| crystal | symmetry | case | theory | remark | result | measured |
|---|---|---|---|---|---|---|
| Ga5Rh6Sc | #65 | - | MS0 | doubtful: it includes the strain energy of another functional's geometry | heat of formation -0.86 eV atom⁻¹ | - |
| MnP-type IrSi | Pnma | (010) surface, 4.9 Å film | HSE06 | doubtful: it includes the strain energy of another functional's geometry | surface energy per unit area 2.19 J/m² | - |
| fergusonite LaNbO4 | C2/c | Re substituting for Nb, 1 in 4 | PBEsol | - | cell spin magnetic moment 2 Bohr magnetons | - |
| RhIr3Y2 | #166 | neutral point defect Vac(Ir), 24-atom cell | LDA | - | DOS within ~0.4 eV of E_F 0.720 states/eV per atom | - |
| SnPb4SSe4 | #87 | - | PET-OMat-S (machine-learned potential) | - | mean atomic volume 29.0 Å³/atom | - |
| Th3Sb4 | I-43d | neutral Th vacancy, 28-atom cell | HSE06 | - | computed E_gap (HOMO-LUMO) 0.000 eV | - |
| La2Ir4Ge3Si | C222 | Ga substituting for Ge (4-fold site), 1 in 9 | r2SCAN | - | DOS within ~0.4 eV of E_F 0.508 states/eV per atom | - |
| CaFeNiAs2 | I-4m2 | (100) surface, 7.9 Å film | HSE06 | not the ground state | magnetic moment per atom 0.60 Bohr magnetons per atom | - |
| Cu2Ag2Al3 | P1 | - | r2SCAN+SOC | - | DOS within ~0.4 eV of E_F 0.269 states/eV per atom; ΔE_mix vs. R3 Ag4Al3 and R3 Cu4Al3 32.37 meV/atom | - |
| Ba4IrCuZn2 | P-6m2 | (11-20) surface, 8.9 Å film | r2SCAN | - | DOS within ~0.2 eV of E_F 0.781 states/eV per atom | - |
| Rb5Au3O2 | Pbam | (100) surface, 14.6 Å film | HSE06 | - | computed lowest direct band-gap energy E_dir 1.730 eV | - |
| SrIrGe3 | I4mm | neutral Ir vacancy, 25-atom cell, from the pure elements | r2SCAN | - | defect formation energy 2.33 eV | - |
| GaSc3O | #194 | - | r2SCAN | - | lattice parameter along the a axis 6.126 Å; length of lattice vector c 5.100 Å | - |
| CdPb2Te3(10-10) surface | #164 | 11.6 Å film | optB88-vdW | - | electron affinity χ 4.23 eV | - |
| BiBr3 | #14 | - | rev-vdW-DF2 | - | mean atomic volume 35.6 Å³/atom | BiBr3 (C2/m): volume = 36.37 Å³/atom (diffraction) |
| Sn2VSe6 | #162 | - | PBEsol | doubtful: the cells may differ in a second way, such as a distortion that only some of them made, so their differences needn't come from the stated change | DOS within ~0.2 eV of E_F 0.464 states/eV per atom | - |
| Ca2PbSnO6 | P21/c | (010) surface, 8.7 Å film | HSE06 | - | mean nearest-neighbour (NN) spacing 2.077 Å; z_max − z_min of the slab's atomic positions 7.732 Å; smallest interatomic separation 1.945 Å | - |
| InPt5 | - | slab model of the (010) surface, about 12 Å thick, with Ag for the outermost Pt | HISS | - | computed energy gap 0.00 eV | - |
| Sn4Ni2Pt | #166 | neutral point defect Vac(Sn) (10-fold site), 28-atom cell, from the pure elements | HSE06 | doubtful: it includes the strain energy of another functional's geometry | defect formation energy 1.51 eV | - |
| Zr4Hf2CN5 | #47 | point defect O(N) (site 1 of 3), 1 in 20 | r2SCAN+D3(BJ) | - | substitutional energy -1.34 eV | - |
| Pt2Ta5Ti | #115 | neutral point defect Ta(Ti), 32-atom cell | HSE06 | - | DOS within ~0.4 eV of E_F 0.656 states/eV per atom | - |
| NiPtNb2 | #139 | neutral point defect Nb(Ni), 36-atom cell | PBEsol | - | DOS within ~0.4 eV of E_F 0.778 states/eV per atom | - |
| GaCuTi | #189 | - | WC | doubtful: it includes the strain energy of another functional's geometry | heat of formation -0.30 eV atom⁻¹ | - |
| Y2OBr2 | #12 | two-dimensional crystal, 1 layer | r2SCAN | - | ionization energy 4.33 eV | - |
| CuYOSe(100) surface | #129 | 3.8 Å film | mBEEF | - | electron affinity χ 3.02 eV | - |
| GaAlAs2 | P3m1 | neutral Al vacancy (site 2 of 3), 36-atom cell, from the pure elements | LDA | doubtful: it includes the strain energy of another functional's geometry | defect formation energy 4.07 eV | - |
| TlFeBr3 | Pnma | (001) surface, 15.1 Å film | r2SCAN+rVV10 | - | magnetic moment per atom 0.80 Bohr magnetons per atom | - |
| AlOsMoLi | #216 | - | r2SCAN+SOC | - | mean atomic volume 13.8 Å³/atom | - |
| Ni6Pt4CoFe | #71 | - | EAM (force field) | - | polycrystalline shear modulus in the Voigt-Reuss-Hill approximation 57.00 GPa; isotropic Young's modulus in the Voigt–Reuss–Hill (VRH) scheme 156.2 GPa; frequency of the highest optical mode at Γ in the computed cell 275.1 cm^-1; ΔE_mix vs. Immm FePt5Ni6 and Immm FeCo5Ni6 -19.84 meV/atom; ν_H 0.370; longitudinal sound velocity v_l (polycrystalline) 4.364 km/s | - |
| CuP2O4H4 | #14 | - | SCAN0 | doubtful | computed largest spacing between adjacent energy levels near the Fermi level 6.083 eV | - |
| Cr2B(101) surface | #140 | 9.8 Å film | r2SCAN | - | WF 4.27 eV | Cr2B (phase not stated): work function = 2.58 eV (298 K) |
| IrNiGe2 | Pmc21 | neutral Ge vacancy (next to 2 Ge, 4 Ir and 2 Ni), 32-atom cell, from the pure elements | PET-OMAD-S (machine-learned potential) | - | defect formation energy 2.82 eV | - |